DFT results

- Li$_2$TeCl$_6$ (P$\bar{3}$1m): hybrid DFT (HSE06) calculated band gap 3.30 eV
- layered perovskite Sr$_2$TiO$_4$: hybrid DFT (HSE06) calculated smallest valence-to-conduction band separation at the same k-point 3.72 eV
- MnAl$_2$O$_4$(001) (Imma): DFT (r2SCAN) surface energy σ 1.03 J/m^2
- Sc$_2$Ga$_3$ (Fdd2): G0W0@r²SCAN inelastic lifetime τ of 2 eV electrons in the G0W0 approximation 4.8 fs, λ$_{IMFP}$ of electrons at an energy of 2 eV (G0W0) 1.0 nm, λ$_{IMFP}$ of electrons at an energy of 5 eV (G0W0) 0.3 nm, inelastic lifetime τ of 2 eV holes in the G0W0 approximation 4.5 fs, G0W0 hole inelastic mean free path at 2 eV 1.9 nm
- Sc$_2$Hf$_3$Ge$_4$ (P2$_1$/c): DFT (r2SCAN) plasma frequency anisotropy ω$_p$,mid/ω$_p$,max along the principal axes 0.93, solar absorption efficiency of a flat surface 49 %, visible light transmittance of a film 10 nm thick 28 %, plasmonic quality factor −ε$_1$/ε$_2$ at 633 nm 0.00, reflectance R at λ = 633 nm 47 %, polarization-dependent reflectance difference (633 nm) 4 points
- NdHf$_2$N$_3$(10$\bar{1}$2) (P$\bar{3}$m1): DFT (r2SCAN) workfunction 1.89 eV
- Sc$_5$Ga$_3$(111) (C2/m): DFT (r2SCAN) surface energy σ 1.45 J/m^2
- sulvanite-type Cu$_3$TaSe$_4$: ensemble Monte Carlo (on r²SCAN's valleys corrected by HSE06) electron v$_d$,max 0.32 10⁷ cm/s, electric field to reach 90% of the maximum electron drift velocity 72 kV/cm, μ$_e$ along the field (Monte Carlo) 73 cm²/Vs, average energy per electron in an electric field of 20 kV/cm 0.045 eV, electron v$_{avg}$ from x = 0 to 50 nm under an applied field of 20 kV/cm 0.12 10⁷ cm/s, electron v$_d$ (20 kV/cm) 0.127 10⁷ cm/s
- α-MoSi$_2$ (I4/mmm): DFT (r2SCAN) electron–phonon coupling constant times mean square phonon energy (r2SCAN, including any spin–orbit correction) 130 meV², r2SCAN logarithmically averaged phonon energy ħω_log, with the spin-orbit coupling correction if any 32.0 meV
- Bi2Ga4O9 (P21212): DFT (r2SCAN) cell volume per atom 13.1 Å³/atom [expt.: Bi2Ga4O9 (Pbam): volume = 12.95 Å³/atom (300 K, diffraction)]
- NbPd7 (Cmmm): DFT (r2SCAN) modulus of rigidity (G) 77 GPa, Young's modulus E 203 GPa
- Ti$_2$V$_4$O$_9$ (P$\bar{3}$c1), temperature: 300, grain: 50, mass of: Ti, mass: 17.0: Boltzmann equation in r²SCAN+U, with Ti's mass set to 17 (remark: without scattering by spins) r2SCAN+U phonon thermal conductivity in the b direction at 300 K from the Boltzmann transport equation with one element's atomic mass changed 16.42 W/(m·K), c-axis lattice thermal conductivity at 300 K from the Boltzmann transport equation in r2SCAN+U with the atomic mass of one element modified 15.94 W/(m·K), mean LTC at 300 K and 50 nm grain size from BTE calculations in r2SCAN with a Hubbard U correction after changing one element's atomic mass 7.27 W/(m·K)
- TlIn4 (I4/m): r²SCAN+rVV10, from the Fermi surface mean free-carrier plasma frequency ω$_{pl}$ 8.85 eV
- Ba$_2$HfS$_4$ (I4/mmm): r²SCAN+rVV10 ρ$_{calc}$ 5.06 g/cm^3, decomposition energy (negative if stable) 1 meV per atom, cohesive energy per atom 5.61 eV atom⁻¹
- B1 MgS: AMSET without the carriers' screening of phonons (r²SCAN's bands fitted to HSE06's, with spin-orbit coupling) fraction of electron scattering due to polar phonons in the pure crystal at 600 K 99 %, AMSET peak σS² along the most favourable axis divided by σS² along the least favourable axis at equal n-type doping and 600 K 1.0, (S²σ)_max along the best-performing axis (n-type, T = 600 K, AMSET) 6.8 μW/(cm K²), σ (AMSET, n$_e$ = 10¹⁹ cm⁻³, T = 600 K) 33 S/cm, μ$_n$ from AMSET at 600 K and 10¹⁹ electrons/cm³ 20 cm²/Vs
- BaPd3Ge (Imma): isotropic Eliashberg theory in PBEsol superconducting critical temperature T$_c$ from the isotropic Eliashberg equations 0.0 K
- BiSb3Se6 (P21/m): hybrid DFT (HSE06) calculated smallest valence-to-conduction band separation at the same k-point 1.08 eV
- Mg$_2$GaPN$_4$ (Pmn2$_1$): hybrid DFT (HSE06) calculated band gap 4.05 eV
- TiCoGa$_5$(102) (P4/mmm), no spin: DFT (r2SCAN) surface energy σ 1.16 J/m^2
- MgZn$_4$Te$_5$ (P3m1), gap: HSE06, wavelength: 589, thickness: 500: r²SCAN with independent particles and HSE06's gap, at long wavelengths independent-particle refractive index in the long-wavelength limit 2.612, independent-particle birefringence Δn in the long-wavelength limit 0.003
- Ca$_3$Pd$_2$Ga$_2$ (Pbcm): DFT (PBEsol) cell volume per atom 22.0 Å³/atom
- W$_6$Mo (R$\bar{3}$): DFT (r2SCAN) formation enthalpy 0.00 eV atom⁻¹
- Sc$_2$AsTe (R$\bar{3}$m): DFT (r2SCAN) cell volume per atom 22.9 Å³/atom
- Er$_3$CSe$_2$ (P$\bar{3}$m1): DFT (r2SCAN) r2SCAN square-wire resistivity ρ (w = 8 nm, T = 300 K) 52.8 μΩ-cm